cubic Cs₂MgSnCl₆ (Fm3̄m, #225) by PET-MAD-S 1.6 (machine-learned potential) (remark: without LO-TO splitting) => top zone-centre optical mode 269 cm^-1
Ca6S5Se (C2/m), at 2 GPa by r²SCAN (remark: without LO-TO splitting) => top zone-centre optical mode 285 cm^-1
trigonal BeS (P3̄m1, #164) by r²SCAN+D3(BJ) (remark: without LO-TO splitting) => top zone-centre optical mode 600 cm^-1
orthorhombic HfTi₂Mo (Immm, #71) by r²SCAN (remark: without LO-TO splitting) => top zone-centre optical mode 247 cm^-1
L12 FePd₃ by HSEsol (remark: without LO-TO splitting) => top zone-centre optical mode 229 cm^-1
Sr2Au3Ge (R-3m), +0.75% biaxial strain in the (0001) plane by r²SCAN (remark: without LO-TO splitting) => top zone-centre optical mode 144 cm^-1
monoclinic NaTaOCl₄ (C2, #5), -2.4% biaxial strain parallel to (100), zero out-of-plane strain by rVV10 (remark: without LO-TO splitting) => top zone-centre optical mode 599 cm^-1
TiTe3 (P4/mmm) by GGA-PBEsol (remark: without LO-TO splitting) => top zone-centre optical mode 175 cm^-1
rhombohedral Bi₃AlS₆ (R3m, #160) by r²SCAN+D3(BJ) (remark: without LO-TO splitting) => top zone-centre optical mode 353 cm^-1
CoAs2 (P21/c) by r²SCAN (remark: without LO-TO splitting) => top zone-centre optical mode 323 cm^-1
tetragonal TiNiSi (P4/nmm, #129) by MACE-MPA-0 (machine-learned potential) (remark: without LO-TO splitting) => top zone-centre optical mode 375 cm^-1
vacancy-ordered double perovskite Cs2TeCl6 (Fm-3m) by GGA-PBEsol (remark: without LO-TO splitting) => top zone-centre optical mode 279 cm^-1 [experimental value: highest zone-centre phonon 286 cm⁻¹ (powder, Raman)]
AgInGa4S4Se4 (P-42m), +0.75% shear strain between [110] and [001] by r²SCAN (remark: without LO-TO splitting) => top zone-centre optical mode 349 cm^-1
tetragonal NbPd₂Al (P4/mmm, #123) by LDA (remark: without LO-TO splitting) => top zone-centre optical mode 323 cm^-1
tetragonal CaCoSn (P4/nmm, #129) by r²SCAN (remark: without LO-TO splitting) => top zone-centre optical mode 211 cm^-1
HfPb (Cmcm) by HISS (remark: without LO-TO splitting) => top zone-centre optical mode 158 cm^-1